{"formula": "LaCN2I", "sg": "P21/m", "xc": "PBEsol", "volume per atom [Å³/atom]": 17.9}
{"formula": "LiS (lithium persulfide)", "sg": "P-1, no. 2", "xc": "AM05", "volume per atom [Å³/atom]": 17.8}
{"formula": "Sn5Ge2Si3", "sg": "Imm2, no. 44", "xc": "LDA", "volume per atom [Å³/atom]": 26.2}
{"formula": "Zn2K2AsSb", "sg": "P-6m2, no. 187", "xc": "PBEsol", "volume per atom [Å³/atom]": 28.4}
{"formula": "Al2W3Si4", "sg": "C2, no. 5", "xc": "PBEsol", "volume per atom [Å³/atom]": 13.8}
{"formula": "VTa5", "sg": "P4/mmm, no. 123", "case": "+1.5% strain applied along the [110] axis", "xc": "PBEsol", "volume per atom [Å³/atom]": 17.0}
{"formula": "Ca2SnO4 (calcium orthostannate)", "sg": "Pbam, no. 55", "case": "(001) biaxial strain, ε = +3%", "xc": "PBEsol", "volume per atom [Å³/atom]": 13.5, "observed": "unstrained Ca2SnO4 (Pbam): volume = 13.02 Å³/atom (diffraction)"}
{"formula": "AgNa3F3Br", "sg": "Pm-3m, no. 221", "xc": "r2SCAN", "volume per atom [Å³/atom]": 17.0}
{"formula": "GaCu5", "sg": "Cmmm, no. 65", "case": "(001) biaxial strain, ε = -1%", "xc": "r2SCAN", "volume per atom [Å³/atom]": 11.8}
{"formula": "YAlO3", "sg": "R-3c", "xc": "PET-MAD-S 1.6 (machine-learned potential)", "volume per atom [Å³/atom]": 10.1, "observed": "YAlO3 (P63/mmc): volume = 12.34 Å³/atom (diffraction)"}
{"formula": "Zn4SSe3", "sg": "P-4m2, no. 115", "xc": "Stillinger-Weber (force field)", "volume per atom [Å³/atom]": 22.1}
{"formula": "θ-Al2Cu", "sg": "I4/mcm", "xc": "HISS", "volume per atom [Å³/atom]": 14.6, "observed": "volume = 14.96 Å³/atom (diffraction)"}
{"formula": "SiSe2", "sg": "I-42d", "xc": "HSE06", "volume per atom [Å³/atom]": 26.5, "observed": "SiSe2 (Ibam): volume = 28.28 Å³/atom (diffraction)"}
{"formula": "TaCo2Si2", "sg": "I4/mmm, no. 139", "xc": "HISS+SOC", "volume per atom [Å³/atom]": 12.1}
{"formula": "ZnLu2La", "sg": "P4mm, no. 99", "xc": "r2SCAN", "volume per atom [Å³/atom]": 27.6}
{"formula": "TiSe2 (titanium diselenide)", "sg": "P2_1/m, no. 11", "xc": "r2SCAN", "volume per atom [Å³/atom]": 23.5, "observed": "TiSe2 (P-3m1): volume = 21.60 Å³/atom (diffraction)"}
{"formula": "SnNi", "sg": "P6_3/mmc, no. 194", "case": "-0.75% strain applied along the [0001] axis", "xc": "PET-MAD-S 1.6 (machine-learned potential)", "volume per atom [Å³/atom]": 16.9, "observed": "unstrained SnNi (P63/mmc): volume = 18.18 Å³/atom (diffraction)"}
{"formula": "VNb4C2N3", "sg": "P-6m2, no. 187", "xc": "HSE06", "volume per atom [Å³/atom]": 10.5}
{"formula": "P2Se", "sg": "P2_1/m, no. 11", "case": "(001) biaxial strain, ε = +1.5%", "xc": "LDA", "volume per atom [Å³/atom]": 20.1}
{"formula": "Sr2Zn2GeSn", "sg": "P-6m2, no. 187", "xc": "SCAN+rVV10", "volume per atom [Å³/atom]": 25.9}
{"formula": "ScSnTe", "sg": "P4/nmm", "case": "-0.5% biaxial strain in the (001) plane", "xc": "r2SCAN", "volume per atom [Å³/atom]": 25.1}
{"formula": "CaSe2", "sg": "C2/c, no. 15", "xc": "r2SCAN+D3(BJ)-ATM", "volume per atom [Å³/atom]": 25.4}
{"formula": "C54 titanium digermanide", "case": "(100) biaxial strain, ε = +2%", "xc": "r2SCAN", "volume per atom [Å³/atom]": 16.3, "observed": "unstrained TiGe2 (Fddd): volume = 15.97 Å³/atom (diffraction)"}
{"formula": "PbO2 (lead(IV) oxide)", "sg": "C2/m, no. 12", "case": "+3% strain applied along the [010] axis", "xc": "r2SCAN", "volume per atom [Å³/atom]": 14.7, "observed": "unstrained PbO2 (P42/mnm): volume = 13.88 Å³/atom (diffraction)"}